How well do first-principles methods describe alpha-Cs2MoO4?

### Formation energy
| source | value | notes |
|---|---|---|
| lab | -1514 kJ/mol, or -2.242 eV/atom | formation enthalpy, 298.15 K, solution calorimetry |
| lab | -1510 kJ/mol, or -2.24 eV/atom | formation enthalpy, 298 K, thermochemical tables |
| r2SCAN+U+rVV10 | -2.201 eV/atom | calculated |
| r2SCAN+rVV10 | -2.323 eV/atom | calculated |
| r2SCAN | -2.291 eV/atom | calculated |
| r2SCAN+U | -2.206 eV/atom | calculated |
| HSE06 | -2.118 eV/atom | calculated |
| r2SCANh | -2.265 eV/atom | calculated |

### Volume
| source | value | notes |
|---|---|---|
| lab | 23.15 Å³/atom | diffraction |
| HSE06 | 24.08 Å³/atom | calculated |
| r2SCAN | 23.2 Å³/atom | calculated |
| r2SCAN+rVV10 | 22.31 Å³/atom | calculated |
| r2SCANh | 23.11 Å³/atom | calculated |
| r2SCAN+U+rVV10 | 22.35 Å³/atom | calculated |
| r2SCAN+U | 23.25 Å³/atom | calculated |

### Density
| source | value | notes |
|---|---|---|
| lab | 4.38 g/cm³ | orthorhombic, 298 K |
| lab | 4.36 g/cm³ | orthorhombic, ceramic, 298 K, theoretical density from X-ray lattice parameters, powder XRD |
| r2SCAN | 4.35 g/cm³ | calculated |
| r2SCAN+rVV10 | 4.53 g/cm³ | calculated |
| r2SCANh | 4.37 g/cm³ | calculated |
| r2SCAN+U | 4.34 g/cm³ | calculated |
| r2SCAN+U+rVV10 | 4.52 g/cm³ | calculated |
| HSE06 | 4.19 g/cm³ | calculated |